Simulation summary

crystal	symmetry	case	functional	remark	result	experiment
3R-MoSe2	-	(0001) in-plane biaxial strain of -1%	GFN1-xTB (tight binding)	doubtful: it relaxed to a cell whose proportions differ from the given one's by over 8%; without LO-TO splitting	highest phonon wavenumber at q = 0 (without LO–TO splitting) 293 cm⁻¹	MoSe2 (bilayer, P63/mmc): highest zone-centre phonon = 354 cm⁻¹ (few layers, 2 layers, 4 K, near-resonant Raman)
WMoPt3Al7	P312, no. 149	ε_biax = -4.5% in the (11-20) plane, all other strains zero	PET-OMat-S (machine-learned potential)	-	strain energy 81.16 meV/atom; mean in-plane stress σ∥ (positive = tensile) -21.12 GPa	-
La2NiCdSb4	P-4m2, no. 115	-	DFT (PBE)	-	volume per atom 26 A^3/atom	-
ScPtZn	Cmcm, no. 63	-	r2SCAN+rVV10	-	DOS within ~0.2 eV of EF 0.458 states/eV per atom	-
ZnHgSeTe	R3m, no. 160	same cell size and shape as CdHgSeTe	MACE-MPA-0 (machine-learned potential)	without LO-TO splitting	highest phonon wavenumber at q = 0 (without LO–TO splitting) 138 cm⁻¹	-
ScSi2NbO8	I-4m2, no. 119	(110) in-plane biaxial strain of -3.6%	HSE06 hybrid DFT	-	calculated bandgap 4.5 eV	-
Sr2HfPbO6	Fm-3m, no. 225	same cell size and shape as Sr2HfFeO6	DFT-LDA	-	mean distance to the closest neighbouring atom 2.077 angstrom; mean distance between the lead site and the 6 closest atoms 1.960 angstrom	-
GeSi3C4	P3m1	+0.75% uniaxial strain along [0001]	DFT (PBEsol)	-	hole effective mass mh* harmonically averaged over directions 0.580 m_0; strain energy 0.900 meV/atom; uniaxial normal stress (compression negative) 3.787 GPa	-
SrCa2F6	I4/mmm, no. 139	-	DFT (PBEsol)	doubtful	hole effective mass mh* harmonically averaged over directions 2.157 m_0	-
Nb2Co3Si Laves phase	-	-	DFT (PBE)	-	cell parameter a 4.864 angstrom; unit-cell parameter c 7.548 angstrom	-
alpha-quartz SiO2	-	(0001) in-plane biaxial strain of -0.5%	HSE06 hybrid DFT	-	calculated bandgap 7.7 eV	unstrained SiO2 (quartz, P3121): band gap = 9.0 eV (approximate)
Al2AsSb	P3m1	-	PBE+D2	-	conduction-band effective mass 0.10 m_0	-
TiNb2MoC2	Cm, no. 8	-	MACE-MPA-0 (machine-learned potential)	-	volume per atom 13 A^3/atom	-
CeScSi-type GdTiGe	-	-	DFT (PBEsol)	-	net magnetic moment μ 2.9 μB/atom	saturation moment per atom = 2.333 μB (polycrystal, 10 K, saturation magnetisation)
AgCrS2	R3m, no. 160	-	HSE03	-	calculated bandgap 1.5 eV	-
ZnSnO3	C2/m, no. 12	-	DFT (PBEsol)	-	calculated min. direct gap 0.807 eV	ZnSnO3 (R-3): optical gap = 3.7 eV (at an unstated temperature, by optical absorption)
HgZn3S4	Pm, no. 6	ε_biax = +3% in the (010) plane, all other strains zero	r2SCAN meta-GGA	-	softest optical mode frequency at q = 0 (negative if unstable) 35.07 cm⁻¹	-
MnGa2O4	Fd-3m, no. 227	-	HSEsol	-	calculated bandgap 3.0 eV	-
MoReS2Te2	-	two-dimensional crystal, uniaxially strained by +2.4% along a shortest lattice vector, transverse dimensions unchanged	DFT (PBE)	doubtful	WF 3.7 eV	-
GeSi3	P-4m2, no. 115	(100) in-plane biaxial strain of -3%	r2SCAN meta-GGA	-	volume per atom 20 A^3/atom	-
ScGaN2	R-3m, no. 166	(0001) in-plane biaxial strain of -1%	DFT-LDA	-	strain energy 3.481 meV/atom; mean in-plane stress σ∥ (positive = tensile) -5.630 GPa	-
In5PAs4	R3m, no. 160	-	WC	doubtful: it includes the strain energy of another functional's geometry	enthalpy of formation -0.2 eV per atom	-
Hg11Ga4P4Cl16	C2/m, no. 12	-1% uniaxial deformation along [001]	DFT-LDA	-	conduction-band effective mass 0.49 m_0	-
Ca2ZnGe3H2	Pm, no. 6	(100) in-plane biaxial strain of +0.8%	DFT (PBE)	-	first-shell Zn bond distance (max.) 1.750 angstrom; strain along the (100) plane normal -0.545 %	-
Cu2ZnO4	I41/amd, no. 141	ε_biax = -1.5% in the (100) plane, all other strains zero	DFT (PBEsol)	-	mean distance to the closest neighbouring atom 1.849 angstrom; minimum first-shell distance around Cu 1.831 angstrom; first-shell Cu bond distance (max.) 1.834 angstrom	-
Cd2AsCl	P3m1	-	DFT (PBE)	without LO-TO splitting	highest phonon wavenumber at q = 0 (without LO–TO splitting) 197 cm⁻¹	-
Co2BeGa	Fm-3m, no. 225	same cell size and shape as Co2MnGa	DFT (PBE)	doubtful	DOS within ~0.2 eV of EF 0.525 states/eV per atom	-
TiOF2	P4/mmm, no. 123	at 1.5 gigapascals	GW (G0W0@LDA)	-	calculated min. direct gap 4.219 eV	-
Cu3Au-type LiAu3	-	same cell size and shape as NiAu3	DFT (PBE)	doubtful	DOS within ~0.2 eV of EF 0.288 states/eV per atom; average Fermi velocity 7.377 10⁵ m/s	-
WMo3SeTe7	P3m1, no. 156	ε_biax = +1.5% in the (0001) plane, all other strains zero	PBE0@PBE	-	calculated min. direct gap 1.751 eV	-
2H-WS2	P63/mmc, no. 194	-	r2SCAN+rVV10	-	calculated bandgap 1.1 eV	band gap = 1.4 eV (2H, bulk, indirect)
Ga3AlN4	P-43m	+1.6% biaxial strain in the (001) plane	GFN1-xTB (tight binding)	-	volume per atom 13 A^3/atom	-